DFT results

Within HSE, B19 TiPd is found to have a lattice constant a of 4.522 Å, a lattice constant b of 2.827 Å and a lattice constant c of 4.867 Å. As measured, it has a = 4.55 Å (powder, X-ray diffraction, on the paper's own axes).
monoclinic AuTeI (space group P21/c, no. 14) was studied in revPBE (remark: it relaxed far from the starting structure), where its energy of formation equals -0.17 eV/atom.
Within GGA-PBEsol, rock-salt RbBr (space group Fm-3m) (on the r2SCAN+rVV10 structure) (remark: on the structure from r²SCAN+rVV10) is found to have an electronic permittivity of 2.59. In experiments on RbBr (Fm-3m), the electronic permittivity is 2.33 (NaCl structure, square of refractive index).
zinc-blende CuCl (space group F-43m, no. 216) was studied in LDA, where its calculated least direct gap equals 0.63 eV. Experimentally, it has a band gap of 3.5 eV (direct).
Ca3Fe2Si3O12 garnet was studied in r²SCAN+D3, where its spin moment of Fe equals 3.98 μB.
CdSiP2 (space group I-42d) was studied in vdW-DF2, where its elastic constant C33 equals 86.0 GPa, its elastic constant C44 equals 49.8 GPa and its elastic constant C66 equals 44.6 GPa.
FeB-type HfSi was studied in RPBE, where its lattice constant a equals 6.946 Å, its lattice constant b equals 3.817 Å and its lattice constant c equals 5.279 Å. Experiment gives it a = 6.889, b = 3.772, c = 5.223 Å (diffraction, on the paper's own axes).
tetragonal EuIrGe3 (space group I4mm, no. 107) was studied in HSE06+D3, where its elastic constant C33 equals 193 GPa, its elastic constant C44 equals 48.4 GPa and its elastic constant C66 equals 51.5 GPa.